First-principles data

* monoclinic AlAu3O6 in #12, +1% axial strain in the [010] direction: hybrid DFT (HSE06) cell parameter along the b axis 6.161 Å, cell length c 4.402 Å, density ρ 9.662 g cm⁻³, mean NN distance 1.932 Å, shortest bond length from Al to its first coordination sphere 1.899 Å, longest center-to-vertex distance in the Al coordination polyhedron 1.949 Å
* monoclinic NiVO4 in #12: DFT (r2SCAN) heat of formation -1.86 eV atom⁻¹
* U2Pd2Sn in P4/mbm: DFT-PBEsol density ρ 12.74 g cm⁻³, mean NN distance 2.818 Å, length of lattice vector a 7.430 Å, cell length c 3.815 Å, mean distance between the palladium site and the 9 closest atoms 2.896 Å [lab value: a = 7.603 Å (X-ray diffraction)]
* tetragonal Ti5Co4Ag in #123: SevenNet-l3i5 (machine-learned potential) (remark: without LO-TO splitting) highest phonon wavenumber at q = 0 (without LO–TO splitting) 216 cm⁻¹
* La3YSc2O9 in P3m1: hybrid DFT (HSE06) heat of formation -3.53 eV atom⁻¹
* tetragonal CoPt2Zn in #99: DFT (r2SCAN) heat of formation -0.19 eV atom⁻¹
* NiMoF6 in R-3: DFT (r2SCAN) calculated electronic band gap 0.58 eV
* tetragonal MgVF6 in #123, P4/mmm atomic arrangement with 67% mixed pairs: DFT (LDA) (remark: doubtful: it includes the strain energy of another functional's geometry) energy relative to the Fm-3m ordering 40.22 meV per atom
* monoclinic LiSbO2 in #11: r2SCAN+D3(BJ) heat of formation -1.79 eV atom⁻¹
* trigonal SrPbMgH6 in #156: DFT-PBEsol (remark: without LO-TO splitting) highest phonon wavenumber at q = 0 (without LO–TO splitting) 1288 cm⁻¹
* tetragonal Ti2Co3Ni2Al3 in #99, at the lattice parameters of Ti2Ru3Ni2Al3: MN15-L (remark: doubtful) calculated electronic band gap 0.00 eV
* monoclinic Ba2IrO4 in #10: vdW-DF-cx density of states N(E) averaged over approximately E_F ± 0.2 eV 0.655 states/eV per atom, spin polarization ratio near the Fermi energy -36.71 %, highest spin magnetic moment among all atomic sites 0.334 μ_B [lab value: Ba2IrO4 (I4/mmm): ordered moment 0.34 μB (for Ir, muon spin rotation)]
* tetragonal WCo2Cu in #139: DFT (r2SCAN) density of states N(E) averaged over approximately E_F ± 0.2 eV 0.521 states/eV per atom, ⟨v_F⟩ 4.127 10⁵ m/s
* Cd3SbBr3 in Pm: DFT (r2SCAN) density ρ 4.548 g cm⁻³, mean NN distance 2.701 Å, length of lattice vector a 7.362 Å, cell parameter along the b axis 4.777 Å, cell length c 7.364 Å, β angle of the conventional unit cell 99.96 degrees
* orthorhombic Pt6Ag2Zn in #69, biaxially strained by +3.6% in the (001) plane: HISS calculated electronic band gap 0.00 eV
* triclinic C10H10O4S2 in #2, under 6 GPa: MGGAC calculated E_g (direct) 3.472 eV